Simulation summary

According to r2SCAN+rVV10 shifted to the HSE06 gap, rhombohedral At3CsGe (R3m) has an ordinary index no at 589 nm (E ⊥ c) of 3.56 and a refractive index at 589 nm for light polarized along c of 2.94. According to r2SCAN+U, orthorhombic KNi4O12P3 (Pnnm) has an electron effective mass m* of 15.00 m_e. According to r²SCAN, hexagonal Ga3Ge2PdSc3 (P-62m) has a N(EF) of 0.40 per eV per atom. According to r²SCAN, orthorhombic CuF7Na2Sc (Pnma) has a V/N of 12.5 Å^3/atom. When it is measured, the volume is 13.31 Å³/atom (diffraction). At the r2SCAN+rVV10 level, Ba2Ca2Sb2O (I4/mmm) shows an E above hull of 0.0 meV atom⁻¹, a crystal binding energy relative to isolated atoms of 4.39 eV/atom, a density ρ of 4.86 g/cm^3 and a formation enthalpy with spin-orbit coupling of -1.921 eV/atom. At the r2SCAN+rVV10 shifted to the HSE06 gap level, C8H7ClO2S (P21/c) shows an index of refraction for b-polarized light (589 nm) of 1.84, an index of refraction at 589 nm for light polarized 5° from the c-axis of 1.85 and a principal refractive index at 589 nm (axis close to the bc-plane normal) of 1.90. At the r²SCAN level, monoclinic CFe2Si2Tb2 (C2/m) shows a Fermi-level DOS projected onto Tb 5d orbitals (per eV per Tb atom) of 0.33, a Fermi-level DOS projected onto Fe 3d orbitals (per eV per Fe atom) of 0.55, a Fermi-level DOS projected onto Si 3p orbitals (per eV per Si atom) of 0.14 and a Fermi-level DOS projected onto C 2p orbitals (per eV per C atom) of 0.079. According to r2SCAN+rVV10, monoclinic BrCl3H2Np2 (Pm) has a V/N of 21.8 Å^3/atom. At the r2SCAN+rVV10 level, orthorhombic GaK6P5 (Pmmn) shows a NN P–P separation of 2.22 angstrom, a NN Ga–P separation of 2.25 angstrom, a NN K–P separation of 3.14 angstrom and a NN K–K separation of 3.35 angstrom. According to r2SCAN+rVV10, Y3In3TiSe8 (R-3m) has an elastic shear modulus of 26.0 GPa, a Young's modulus (Y) of 62.9 GPa, a transverse contraction ratio of 0.21, a density ρ of 5.11 g/cm^3, a K of 35.7 GPa and a universal anisotropic index of 0.56. According to r2SCAN+U+rVV10 shifted to the HSE06 gap, monoclinic CsV(C2O4)2·6H2O (C2/m) has a RI at 589 nm (vibration direction 16° from a) of 1.48, an index of refraction for b-polarized light (589 nm) of 1.55 and an index of refraction at 589 nm for light polarized 27° from the c-axis of 1.71. At the HSE06 level, TiI2Cl (Cmcm) shows a theoretical E_gap of 2.21 eV.